DFT results

HfNbN$_{2}$ in P4/mmm, #123 by GGA-PBE -> cell volume per atom 11.3 Å³ per atom
GeSi$_{3}$O$_{8}$ in C2/m, #12 by rigid-ion Morse (force field) -> cell volume per atom 8.6 Å³ per atom
SnGeO$_{4}$ in Cmmm, #65, +2.4% uniaxial strain along [010] by r²SCAN -> computed E$_{g}$^dir 1.642 eV
orthorhombic Ta$_{3}$N$_{5}$ by GGA-PBE -> maximum first-shell bond length around nitrogen 2.274 Å
hawleyite (CdS) by PBE+D3(BJ) -> mass per unit volume 4.770 g/cc, mean distance to the closest neighbouring atom 2.537 Å, cell length a 5.859 Å, closest interatomic contact involving cadmium 2.537 Å [observed: density = 4.82 g/cm³ (cubic), a = 5.82 Å (zincblende, 300 K)]
MoB$_{2}$ in P6$_{3}$/mmc, #194, +4.5% biaxial strain in the (11-20) plane by PET-OMat-S (machine-learned potential) -> cell volume per atom 10.2 Å³ per atom [observed: unstrained MoB2 (P6/mmm): volume = 8.36 Å³/atom (diffraction)]
SiGeO$_{4}$ in P2$_{1}$, #4, +3% biaxial strain in the (001) plane, other dimensions held by RPBE -> computed E$_{g}$^dir 4.299 eV
RbInPdO$_{3}$ in Imm2, #44 by MACE-MPA-0 (machine-learned potential) -> cell volume per atom 14.9 Å³ per atom